PET-OMat-S (machine-learned potential) predicts that orthorhombic HfSnO4 (space group No. 65) has a volume of 12.7 Å³ per atom. PBE gives L12 Pd3Fe (space group Pm-3m) a volume of 14.7 Å³ per atom. RPBE gives tetragonal Ge2TiSnO6 (space group No. 107) (at 6 GPa) a volume of 13.4 Å³ per atom. PBEsol predicts that CuAu-I ordered InGaAs2 (space group No. 115) (at 6 GPa) has a volume of 23.4 Å³ per atom. rev-vdW-DF2 gives orthorhombic W2GeSiO8 (space group No. 47) a volume of 10.2 Å³ per atom. When unstrained ZrO2 (Pca21) is measured, the volume is 11.28 Å³/atom (diffraction). PBEsol gives polar orthorhombic zirconia (-1% isotropic strain within the (100) plane) a volume of 11.1 Å³ per atom. SevenNet-l3i5 (machine-learned potential) gives BiCoO3 (space group R3c) a volume of 12.7 Å³ per atom. PBE gives BaAlSiH (space group P3m1) (-1% biaxial strain in the (0001) plane) a volume of 20.9 Å³ per atom.